Simulation summary

HgGeS in P3m1, trigonal, -2.4% (0001) biaxial strain by LDA (VWN) -> calculated minimum direct band gap 1.141 eV
RbAgCaH₄ in I4mm, tetragonal, keeping the RbKCaH₄ lattice by GW (G0W0@HSE06) -> calculated minimum direct band gap 4.235 eV
coesite (silicon(IV) oxide), +1% (010) biaxial strain by r²SCAN -> calculated minimum direct band gap 6.593 eV; vs expt.: unstrained SiO2 (P42/mnm): optical gap = 8.75 eV (single crystal, 290 K, optical absorption threshold)
In₂Al₃As₃P₂ in R3m, rhombohedral by RS-DDH -> calculated minimum direct band gap 2.058 eV
B₄N₂PAs in R3m, rhombohedral by HSE -> calculated minimum direct band gap 1.599 eV
PtB₂O₄ in C2/c, monoclinic by r2SCANh -> calculated minimum direct band gap 0.526 eV
Ag2HgSnS3Te in Cm by r2SCAN50 -> calculated minimum direct band gap 3.205 eV
Mg2HfO4 in Fd-3m by HLE17 -> calculated minimum direct band gap 5.870 eV
Rb₂ThAu₂Te₄ in C2/m, monoclinic by r2SCAN+SOC -> calculated minimum direct band gap 1.106 eV
La₂SSe₂ in Immm, orthorhombic by WC -> calculated minimum direct band gap 1.552 eV
SnPtS₂Te₂ in P2/m, monoclinic, -2.4% strain applied along the [100] axis by HSE12s -> calculated minimum direct band gap 0.508 eV
Sc₂InN₃ in P3̄m1, trigonal by HSE -> calculated minimum direct band gap 3.329 eV
LaBrClI in Pm, monoclinic, +1.12% shear, axes [100] and [010] by LDA (VWN) -> calculated minimum direct band gap 2.480 eV
RbNaMg₂As₂ in P4mm, tetragonal by SG4 -> calculated minimum direct band gap 0.825 eV
AuNCO in Cmcm, orthorhombic by HSEsol -> calculated minimum direct band gap 2.181 eV
ordered GaP₀.₂₅Sb₀.₇₅ in P4̄m2, tetragonal by r²SCAN -> calculated minimum direct band gap 0.440 eV